| Compound | Space group | Case | experiment | Theory | Remark | Ionization potential [eV] |
|---|---|---|---|---|---|---|
| (111) cubic Li2O surface | #225 | 16.0 Å thick layer | - | PBE | - | 3.9 |
| (110) HP3-SiS2 surface | - | 11.7 Å thick layer | - | HSEsol | - | 7.5 |
| (110) GaP surface | - | 11.7 Å thick layer | ionisation energy = 5.98 eV (single crystal, (110) face, 1x1 surface) | PBE0@PBE | - | 6.1 |
| orthorhombic SnSe | #62 | nanosheet, layer count 2 | SnSe (orthorhombic (GeS-type, Pnma)): ionisation energy = 4.92 eV ((100) face, XPS secondary cut-off) | PBE | - | 4.4 |
| Mo3S4SeTe | Cm | sheet, 2 layers | - | PBEsol | doubtful | 4.8 |
| wurtzite CdTe | P63mc | (10-10) surface, 7.9 Å film | CdTe (F-43m): ionisation energy = 5.8 eV | LDA | - | 5.5 |
| (11-20) trigonal Ba2OS surface | #156 | 9.2 Å thick layer | - | PBE | - | 3.9 |
| monoclinic ordered In0.75Ga0.25Se | #11 | nanosheet, layer count 2 | - | LDA | - | 5.6 |
| orthorhombic AuHO2 | #31 | nanosheet, number of layers: 1 | - | LDA | doubtful | 6.8 |
| SnSb2Te4 | R-3m | sheet, 2 layers | - | HSEsol | - | 5.1 |
| LaLuO3 | P21/m | (100) surface, 11.9 Å film | - | TPSS | - | 5.2 |
| (11-20) rhombohedral Al4PAs2Sb surface | #160 | 6.1 Å thick layer | - | revTPSS | - | 5.2 |